Simulation summary

compound; space group; functional; average volume per atom [Å^3/atom]; experimental value
CdRh2S4; Fd-3m; r2SCAN; 19; -
KY2CuS4; Cmcm; HSE06; 23; volume = 22.50 Å³/atom (diffraction)
Sc2Co3Ga5; Ibam; r2SCAN; 15; -
FeNi15Zn4; P4/mmm; r2SCAN; 11; -
Y3C; C2/m; rev-vdW-DF2; 25; -
KZrSnF7; Pmna; PBE0; 16; volume = 15.50 Å³/atom (diffraction)
V8O; P-1; r2SCAN+rVV10; 12; -
RbCuO2; Cmcm; r2SCAN+U+rVV10; 19; volume = 19.50 Å³/atom (diffraction)
Y2PdSb2; P63mc; r2SCAN; 26; -
HgWO4; P2/c; r2SCAN; 13; HgWO4 (C2/c): volume = 13.47 Å³/atom (295 K, diffraction)
ZnAlSbTe; R3m; r2SCAN; 29; -
ZnZrNb2O8; P2; HSE06; 12; -
ZnSeO3·H2O; P21/c; r2SCAN; 11; -
KSrAg2Te4; I4mm; HSE06; 30; -
Ni5Rh4; I4/mmm; PBEsol; 12; -
hexagonal Ge2Sb2Te5; P-3m1; rev-vdW-DF2; 30; -